Compound	Symmetry	System	experiment	Method	Remark	Result
BaSr₂Zn₃O₆	C2	-	-	HSE06 hybrid DFT	-	heat of formation -2.13 eV per atom
cubic indium(III) nitride	-	at 5 GPa	InN (F-43m): highest zone-centre phonon 457 cm⁻¹ (film, Raman scattering)	PET-OMat-S (machine-learned potential)	without LO-TO splitting	highest Γ-point phonon frequency 461 1/cm
MgSiO3	P21/m	-	-	r2SCAN+D3(BJ)	-	hole effective mass (harmonic mean over directions) 4.955 m0
ZrWSe₂Te₂	P2/m	-	-	r2SCAN+rVV10	-	mean distance between the tungsten site and the 6 closest atoms 2.705 Å
ZrRuNiSi₂	I4̄m2	-	-	HSE06 hybrid DFT	-	heat of formation -0.90 eV per atom
sphalerite (zinc(II) sulfide)	-	+1% biaxial strain parallel to (111), zero out-of-plane strain	unstrained ZnS (sphalerite, F-43m): band gap 3.6 eV (at Γ)	PBEsol+D3	-	theoretical band gap 2.08 eV
Y₂Ir₃Cu	R3̄m	-	-	MACE-MPA-0 (machine-learned potential)	-	bulk modulus B 165 GPa
Y₂InSn	Amm2	-	-	PET-OMAD-S (machine-learned potential)	-	bulk modulus B 63 GPa